Simulation summary

Task: estimate the G0W0 with spin-orbit coupling result for Sr3PbSe3S (space group Pm-3m).
Answer: theoretical Eg 1.08 eV

Task: estimate the HSEsol result for Cs₁₆Ag₇Bi₈IrBr₄₈ (space group I4/m).
Answer: theoretical Eg 0.84 eV

Q: What does rev-vdW-DF2 give for Zn₈AuSb₁₆F₆₃ (space group Cm)?
A: The theoretical Eg is 2.32 eV.

Q: What does HSE06 give for GaTaO₄ (space group Pbcn)?
A: The theoretical Eg is 4.66 eV.
Measurements on GaTaO4 (P2/c) find a band gap of 4.61 eV (powder, diffuse reflectance).

Q: What does r2SCANh give for HfNiGe (space group F4̄3m)?
A: The theoretical Eg is 1.00 eV.

Task: estimate the r2SCAN+rVV10 result for GaTaF₆ (space group P2/c).
Answer: theoretical Eg 4.22 eV

Task: estimate the HSE06 result for InGaS₃ (space group P3c1).
Answer: theoretical Eg 2.02 eV
In experiments on InGaS3 (P61), the band gap is 2.73 eV (imaging spectroscopic ellipsometry).

Q: What does r²SCAN give for DyPdCu₄ (space group F4̄3m) (remark: 4f levels left out)?
A: The theoretical Eg is 0.00 eV.

Q: What does r2SCAN+rVV10 give for Li₄Mg₃Zn₉In₄S₂₀ (space group P1)?
A: The theoretical Eg is 2.45 eV.

Q: What does r2SCAN+rVV10 give for Mg₂ZnO₃ (space group Fddd)?
A: The theoretical Eg is 3.84 eV.

Task: estimate the r²SCAN result for RhIr₄Cd₂SiB₂ (space group P4/mbm).
Answer: theoretical Eg 0.00 eV

Q: What does HSE06 give for LiAgSc2Se2S2 (space group R-3m)?
A: The theoretical Eg is 2.21 eV.

Task: estimate the HSE06 result for 8H-ZnS.
Answer: theoretical Eg 3.30 eV
Experimentally, ZnS (P63mc) has a band gap of 3.83 eV (8H).

Task: estimate the HSE06 result for MgAl₂SnP₄ (space group Pc).
Answer: theoretical Eg 2.04 eV

Q: What does SCAN give for AgSbO₃ (space group Pmma)?
A: The theoretical Eg is 0.31 eV.
Experimentally, AgSbO3 (phase not stated) has a band gap of 2.58 eV.

Q: What does HSE06 give for Mg7OsMo16O56 (space group P1)?
A: The theoretical Eg is 1.79 eV.

Task: estimate the HSE06 result for BiO2 (space group F-43m).
Answer: theoretical Eg 0.49 eV
In the lab, BiO2 (C2/c) shows an optical gap of 2.0 eV (at an unstated temperature).

Q: What does r²SCAN give for Fe₂Co₃Al (space group P3̄m1)?
A: The theoretical Eg is 0.00 eV.

Task: estimate the r²SCAN result for Ti₂PSe₂ (space group P6₃mc).
Answer: theoretical Eg 0.00 eV

Task: estimate the DD-r2SCANH with spin-orbit coupling result for HgZnSn₂P₄ (space group I4̄).
Answer: theoretical Eg 1.04 eV

Q: What does HSE06 give for Sr₃SnTe₄ (space group Cmmm)?
A: The theoretical Eg is 2.36 eV.

Q: What does HSE06 give for TiTe₂O₆ (space group C2)?
A: The theoretical Eg is 4.07 eV.

Q: What does HSE06 give for GdCuO₃ (space group R3̄c)?
A: The theoretical Eg is 2.08 eV.

Task: estimate the HSE06 result for AlV(P₂O₇)₂ (space group P2₁).
Answer: theoretical Eg 2.41 eV